First-principles data

Crystal & Symmetry & System & Method & Remark & Result & lab value \\
\hline
C12H8O4S4 & C222_1 & - & SevenNet-l3i5+D3(BJ) (machine-learned potential) & - & average volume per atom 10.6 Å³/atom & volume = 11.22 Å³/atom (293 K, diffraction) \\
Pb2BiInS5 & Cmc21 & - & PET-OMat-S (machine-learned potential) & doubtful: it relaxed to a cell whose proportions differ from the given one's by over 8%; without LO-TO splitting & highest phonon wavenumber at q = 0 (without LO–TO splitting) 330 1/cm & - \\
PuF3 & P6_3/m & - & SevenNet-0 (machine-learned potential) & without LO-TO splitting & highest phonon wavenumber at q = 0 (without LO–TO splitting) 378 1/cm & - \\
Cs2LiRuC6N6 & Fm-3m & - & AM05 & - & calculated electronic band gap 0.00 eV & - \\
Re4Fe2PtCo3 & P4mm & - & r2SCAN-L & - & calculated electronic band gap 0.00 eV & - \\
KF5 & I4_1/amd & - & r²SCAN & - & cell parameter a 5.576 Å; lattice parameter c 11.53 Å; ρ_calc 2.485 g/cm3; average nearest-neighbor distance 1.862 Å & - \\
Cu2CdSnS4 & Pmm2 & - & WC & doubtful: it includes the strain energy of another functional's geometry & enthalpy of formation -0.44 eV atom⁻¹ & - \\
Ca3In2O6 & I4/mmm & - & HSE & - & strong optical absorption onset E_onset at 10 μm⁻¹ 5.132 eV; R(589 nm) 9.214 %; refractive index at a wavelength of 589 nm 1.872; extinction coefficient κ (λ = 589 nm) 0.000; refractive index at a wavelength of 193 nm 2.186; extinction coefficient κ (λ = 193 nm) 0.314 & - \\
AuPTe & Cm & -2.4% axial strain in the [010] direction & GGA-PBEsol & - & calculated electronic band gap 0.00 eV & - \\
CaAg2GeS3Se & P2_1 & - & HSE & - & average volume per atom 24.3 Å³/atom & - \\
HgZrF6 & P-31c & - & GLLB-SC & - & calculated electronic band gap 6.78 eV & - \\
ordered Hf0.5Zr0.5IrCoIn & P-4m2 & - & GGA-PBEsol & - & min. optical phonon freq. at Γ (imag. as negative) 79.70 1/cm & - \\